Computed values

When B substituting for Ge in beta-germanium(IV) nitride (site fraction 1/12) is calculated with PBE, the substitution energy is 0.51 eV.
When the neutral F interstitial in magnesium metasilicate (MgSiO3) (C2/m) (supercell size: 30 atoms) is calculated with PBE (remark: doubtful), the net spin moment of the cell is 0.500 μB and the largest spin moment on one atom is 0.210 μB.
When the Ge1 Se1 Sn1 Te1(11-20) surface (R3m) (t_film = 6.3 Å) is calculated with HSE06@PBE, the computed smallest direct gap is 0.948 eV.
We ran PET-OMat-S (machine-learned potential) on a sheet of WMoTe4 (Pmn21) (1 layer) (remark: doubtful: it includes the strain energy of another functional's geometry) and found that its formation energy is -0.18 eV/atom.
When Bi1 I1 Mn1 Se2 (C2/m) is calculated with PBEsol, the density is 6.909 g/cm³, the mean distance to the nearest neighbour is 2.704 Å, the lattice constant a is 13.18 Å, the lattice constant b is 4.067 Å, the lattice constant c is 9.847 Å and the β of the conventional cell is 91.59 °. Experimentally, it has a = 13.428, b = 4.112, c = 10.13 Å (single crystal, single-crystal diffraction, on the paper's own axes).
When the (100) surface of Cd2ZnSSe2 (I-4m2) (8.4 Å film) is calculated with r²SCAN+D3(BJ), the ionization potential is 5.96 eV.
We ran optB88-vdW on an isolated sheet of Bi2 O1 S2 (P4/nmm) (1-layer) and found that its computed band gap is 0.98 eV. Experiment gives Bi2 O1 S2 (P4/nmm) an optical gap of 0.99 eV (from a Tauc plot that assumes a direct transition, at an unstated temperature, by diffuse reflectance, on a powder).
When P substituting for C in T2-MgAl2C2 (P-3m1) (25% P) is calculated with PBEsol, the computed gap between filled and empty levels is 0.000 eV.
We ran PBEsol on a neutral vacant B site (site 2 of 2) in B6 Mo2 Ta1 (P6/mmm) (supercell size: 36 atoms) and found that its mean outward shift of the defect site's first shell of neighbours is -0.024 Å and its largest shift of a host atom is 0.077 Å.
When a sheet of Hf2ZrS6 (C2/m) (1 layer) is calculated with PBE0@PBE, the computed smallest direct gap is 2.926 eV.
When Sb substituting for Ge (site 2 of 6) in ordered Ge0.6Si0.4 (P1) (site fraction 1/18) is calculated with r2SCAN (remark: doubtful: it includes the strain energy of another functional's geometry), the substitution energy is 1.07 eV.
We ran PBE on the B20 cobalt monosilicide(001) surface (P2_13) (t_film = 8.9 Å) and found that its mean distance to the nearest neighbour is 2.315 Å, its distance between the film's outermost nuclei is 7.373 Å and its shortest distance between two atoms is 2.292 Å.